Computed values

- MgBeSi2As4 (#82), ε_biax = -2% in the (001) plane: mBEEF average volume per atom 20.5 Å^3/atom
- Cu2ZnGaTe4 (#39): MACE-MPA-0 (machine-learned potential) average volume per atom 28.2 Å^3/atom
- Sr2In6Si (#164): MACE-MPA-0 (machine-learned potential) average volume per atom 27.7 Å^3/atom
- SnHg4S2Te3 (#107): PET-OMAD-S (machine-learned potential) average volume per atom 25.4 Å^3/atom
- copper cadmium germanium sulfide (#40): DFT (r2SCAN) average volume per atom 20.1 Å^3/atom; vs measured: Cu2CdGeS4 (Pmn21): volume 19.85 Å³/atom (diffraction)
- Sr2Sc2O5 (#123), -3% strain applied along the [100] axis: vdW-DF2 average volume per atom 15.4 Å^3/atom
- MgLa2Cu3Al4 (P-4m2): hybrid DFT (HSE06) average volume per atom 20.1 Å^3/atom
- SrGe2I6 (#12), ε_biax = -1% in the (001) plane: DFT (LDA) average volume per atom 36.0 Å^3/atom
- BaAuCdGe2 (I-4m2): TM average volume per atom 22.8 Å^3/atom
- HfTiRhAu3 (#99): BLYP average volume per atom 18.4 Å^3/atom
- Cs4AuH3 (Pmm2): PET-OMat-S (machine-learned potential) average volume per atom 38.7 Å^3/atom
- TiZnAl (#194), -2% strain applied along the [1-100] axis: DFT (r2SCAN) average volume per atom 15.1 Å^3/atom
- LTO La2NiO4, at p = 2.5 GPa: DFT-PBEsol average volume per atom 12.7 Å^3/atom; vs measured: La2NiO4 (Cmce) at ambient pressure: volume 13.47 Å³/atom (diffraction)
- Cu2Bi2ZrO4Se2 (#139): r2SCAN+D3(BJ) average volume per atom 15.2 Å^3/atom
- C2H6Cl5SeTa (#36), ε_biax = +2% in the (001) plane: PET-OMat-S+D3(BJ) (machine-learned potential) average volume per atom 17.7 Å^3/atom
- Ag8Cd (I4/mmm): BEEF-vdW average volume per atom 18.9 Å^3/atom
- PbSnSeTe (#25), ε_biax = +1.2% in the (001) plane: PET-MAD-S 1.6 (machine-learned potential) average volume per atom 32.0 Å^3/atom
- ZrFe2Sn (#225): DFT (r2SCAN) (remark: doubtful: a missing or small moment may come from starting with too little spin, or none) average volume per atom 14.9 Å^3/atom
- ordered Rb0.5Na2.5As (#71), ε_biax = +1% in the (010) plane: hybrid DFT (HSE06) average volume per atom 32.6 Å^3/atom
- MgCdZn4O6 (#143), ε_biax = +3% in the (0001) plane: DFT (r2SCAN) average volume per atom 12.8 Å^3/atom
- Na3VTe4 (#160), at p = 6 GPa: DFT-PBEsol average volume per atom 24.3 Å^3/atom
- FeCu2Al4 (#160), R3m ordered phase, 50% dissimilar pairs: DFT-PBEsol average volume per atom 13.6 Å^3/atom
- ordered Ba0.25Ca0.75Se (#139): DFT (r2SCAN) average volume per atom 29.2 Å^3/atom
- D023 MnPd3 (#139), ε_biax = +2% in the (100) plane: DFT-PBEsol average volume per atom 14.5 Å^3/atom; vs measured: unstrained MnPd3 (I4/mmm): volume 14.83 Å³/atom (diffraction)
- SrCaCuP2 (Cmc21): PET-MAD-S 1.6 (machine-learned potential) average volume per atom 22.5 Å^3/atom
- In3Ga3P2As4 (P3m1), +0.8% biaxial strain in the (11-20) plane: SG4 average volume per atom 24.6 Å^3/atom
- Nb3CrAl2B2 (#156): MS0 average volume per atom 14.2 Å^3/atom
- ZrMnGe (#139): DFT-PBEsol average volume per atom 15.9 Å^3/atom
- ordered Ta0.2Nb0.8Ru (#10), +1.6% strain applied along the [001] axis: PET-OMat-S (machine-learned potential) average volume per atom 16.2 Å^3/atom
- Ti5CuAl4 (#123): EAM (force field) average volume per atom 16.8 Å^3/atom
- PdSn (#191): DFT (r2SCAN) average volume per atom 20.6 Å^3/atom; vs measured: PdSn (Pnma): volume 18.74 Å³/atom (diffraction)
- ordered Si0.25Ge0.75 (#156), ε_biax = +1.5% in the (0001) plane: PET-MAD-S 1.6 (machine-learned potential) average volume per atom 22.7 Å^3/atom